First-principles data

## HfTaSi2CGe3 (Cm)
DFT (PBEsol) results
volume: 18.0 Å³/atom

## Cs2Rb3KAt6 (Cm)
DFT (PBEsol) results
volume: 53.3 Å³/atom

## C38-type MnAlGe
DFT-LDA results
volume: 13.9 Å³/atom
experiment: volume 15.15 Å³/atom (diffraction)

## MoW2N3 (Cm)
r2SCAN+D3(BJ) results
volume: 10.1 Å³/atom